Calculated properties

HSE06@PBE gives tetragonal LuHf$_2$TaO$_8$ (space group I$\bar{4}$) a calculated band gap of 5.82 eV.
rigid-ion Morse (force field) predicts that monoclinic ZnSnO$_3$ (space group C2/m) (-2% uniaxial strain along [010]) has an energy relative to the unstrained cell of 3.759 meV/atom and a uniaxial stress, positive in tension of -5.008 GPa.
PBE gives cubic ordered Mg$_{0.5}$Cd$_{0.5}$Al$_2$O$_4$ (space group F$\bar{4}$3m) a calculated band gap of 3.65 eV.
PBE gives tetragonal PbTiO$_3$ (space group P4mm) (+3% uniaxial strain along [110]) a volume of 14.0 Å³/atom. Experimentally, unstrained PbTiO3 (P4mm) has a volume of 12.66 Å³/atom (90 K, diffraction).
PBE0@PBE gives tetragonal LaAlO$_3$ (space group I4/mcm) a calculated smallest direct gap of 6.059 eV. Measurements on LaAlO3 (perovskite, R-3c) find a band gap of 5.6 eV.
r²SCAN gives hexagonal CaHgOS (space group P6$_3$mc) (remark: without LO-TO splitting) a top optical phonon of 528 cm-1.
EAM (force field) gives Co3Fe (space group C2/m) a volume of 11.2 Å³/atom.
PBE predicts that hexagonal Cd$_2$Bi (space group P6/mmm) (remark: without LO-TO splitting) has a top optical phonon of 122 cm-1.
r²SCAN gives BaHfTi2O7 (space group Imma) a mean electron mass of 0.96 m_e.
PBE gives hexagonal LaCrGe$_3$ (space group P6$_3$/mmc) (spins alternating (10-10) planes) a density of 7.050 g/cm³ and a mean distance to the nearest neighbour of 2.635 Å.
PBE+D3 predicts that hexagonal ordered In$_{0.5}$Ga$_{0.5}$Se$_{0.5}$Te$_{0.5}$ (space group P$\bar{6}$m2) has a bulk modulus of 27 GPa.
revPBE gives InAl3Sb4 (space group Pm) (remark: doubtful: it includes the strain energy of another functional's geometry) an energy of formation of -0.16 eV/atom.
PBE+D3(BJ) predicts that trigonal NbS$_2$ (space group P$\bar{3}$m1) (+2% biaxial strain in the (0001) plane) (remark: without LO-TO splitting) has a top optical phonon of 390 cm-1. Experiment gives unstrained NbS2 (3-layer polytype, R3m) a highest zone-centre phonon of 450 cm⁻¹ (Raman spectroscopy).
optB86b-vdW predicts that WS2 (space group P63/mmc) (-2.4% biaxial strain in the (0001) plane) has a calculated band gap of 1.09 eV. Experiment gives unstrained WS2 (P63/mmc) a band gap of 1.3 eV (approximate).
PBE gives tetragonal TiB (space group P4/mmm) a density of states within about 0.4 eV of the Fermi level of 0.570 states/eV per atom.
PBEsol gives monoclinic TaNbO$_5$ (space group P2/m) (-0.5% biaxial strain in the (100) plane) (remark: doubtful) a hole mass (harmonic mean over directions) of 4.913 m_e.